DFT results

We ran rigid-ion Morse (force field) on rhombohedral Ge2MgO6Zn in R3 and found that its volume is 10 Å³ per atom.
When hexagonal BaTaTe3 in P6_3/mmc is calculated with GGA-PBEsol, the volume is 31 Å³ per atom.
We ran MACE-MPA-0 (machine-learned potential) on cubic Cs2HgSe in Pm-3m and found that its volume is 45 Å³ per atom.
When tetragonal AlIn2O6Sc in P4/mmm is calculated with GGA-PBE, the volume is 12 Å³ per atom.
When CsCl-type CuZr (under biaxial strain of -0.75% in the (001) plane) is calculated with LDA, the volume is 16 Å³ per atom.
When monoclinic ordered Cd0.625Zn0.375Se in Cm is calculated with GGA-PBE, the volume is 27 Å³ per atom.
When tetragonal LaNbO4 (lanthanum niobate) in P-4m2 is calculated with r²SCAN, the volume is 13 Å³ per atom. When LaNbO4 (C2/c) is measured, the volume is 13.95 Å³/atom (diffraction).
We ran GGA-PBEsol on monoclinic Pb2S3SeSn2 in Pm and found that its volume is 25 Å³ per atom.
We ran PET-MAD-S 1.6 (machine-learned potential) on Te in Pm-3m (-2% biaxial strain in the (001) plane) and found that its volume is 32 Å³ per atom. Experimentally, unstrained Te (P3121) has a volume of 33.94 Å³/atom (diffraction).
When tetragonal FHSn2 in P-4m2 (at a pressure of 6 GPa) is calculated with GGA-PBE, the volume is 17 Å³ per atom.
We ran LDA on monoclinic ordered Sc0.5Al0.5N in C2/m and found that its volume is 10 Å³ per atom.
We ran GGA-PBE on orthorhombic Mn (manganese metal) in Fmmm and found that its volume is 11 Å³ per atom. Experiment gives Mn (I-43m) a volume of 12.21 Å³/atom (298 K, diffraction).
When hexagonal MoN6Ta5 in P-6m2 (under biaxial strain of +2.4% in the (0001) plane) is calculated with GGA-PBEsol, the volume is 11 Å³ per atom.
We ran GGA-PBEsol on hexagonal WC in P-6m2 and found that its volume is 10 Å³ per atom. Experiment gives it a volume of 10.38 Å³/atom (300 K, diffraction).
When FeNi3S8 in R-3 is calculated with MACE-MPA-0 (machine-learned potential), the volume is 14 Å³ per atom.
When Ti2CdPb in Pmmm (-1.5% biaxial strain in the (001) plane) is calculated with r2SCAN+rVV10, the volume is 19 Å³ per atom.
We ran r²SCAN on yuanjiangite (AuSn) (under biaxial strain of +3% in the (10-10) plane) and found that its volume is 23 Å³ per atom. When unstrained AuSn (P63/mmc) is measured, the volume is 22.35 Å³/atom (diffraction).
When Sn2Si3C4Ge in R3m is calculated with LDA, the volume is 14 Å³ per atom.
We ran PET-OMat-S+D3(BJ) (machine-learned potential) on tetragonal ordered In0.4Ga0.6Sb in I-4m2 (under biaxial strain of +1.6% in the (001) plane) and found that its volume is 32 Å³ per atom.
We ran rigid-ion Morse (force field) on orthorhombic BaSrTi2O6 (BST50) in Pmm2 (+2.25% axial strain in the [100] direction) (remark: doubtful) and found that its volume is 13 Å³ per atom.
We ran GGA-PBE on monoclinic CoFe2Ni in P2/m and found that its volume is 11 Å³ per atom.
When beta-tin silicon (under biaxial strain of +1% in the (001) plane) is calculated with PET-OMAD-S (machine-learned potential), the volume is 15 Å³ per atom. Experiment gives unstrained Si (Fd-3m) a volume of 20.02 Å³/atom (diffraction).
When orthorhombic HfNbO8Ta2 in Imm2 (-2% axial strain in the [010] direction) is calculated with r²SCAN, the volume is 12 Å³ per atom.
We ran SevenNet-l3i5+D3(BJ) (machine-learned potential) on rhombohedral MgO6Zn5 in R3 (at a pressure of 4 GPa) and found that its volume is 12 Å³ per atom.
When hexagonal Co3GeNb3Si2 in P-6 is calculated with GGA-PBEsol, the volume is 13 Å³ per atom.
When tetragonal TlGaTe2 (thallium gallium telluride) in I4/mcm is calculated with r²SCAN, the volume is 32 Å³ per atom. As measured, TlGaTe2 (I4/mcm) has a volume of 30.48 Å³/atom (diffraction).
We ran PBE+D3(BJ) on tetragonal Cs2F4Hg in I4/mmm (under biaxial strain of +3% in the (001) plane) and found that its volume is 23 Å³ per atom.
We ran MACE-MPA-0+D3(BJ) (machine-learned potential) on orthorhombic ordered Sn0.5Ge0.5O2 in Pmn2_1 (+1.5% axial strain in the [100] direction) and found that its volume is 11 Å³ per atom.
We ran MACE-MPA-0 (machine-learned potential) on trigonal Al3NSb2 in P3m1 (remark: doubtful: it relaxed to a cell whose proportions differ from the given one's by over 8%) and found that its volume is 22 Å³ per atom.
We ran LDA on trigonal C3Cr2Nb2Si in P3m1 and found that its volume is 11 Å³ per atom.
When tetragonal ordered HgSe0.4Te0.6 in I-4m2 is calculated with PET-OMAD-S (machine-learned potential), the volume is 32 Å³ per atom.
When orthorhombic Ag2MgSiTe4 in Aem2 is calculated with GGA-PBEsol, the volume is 31 Å³ per atom.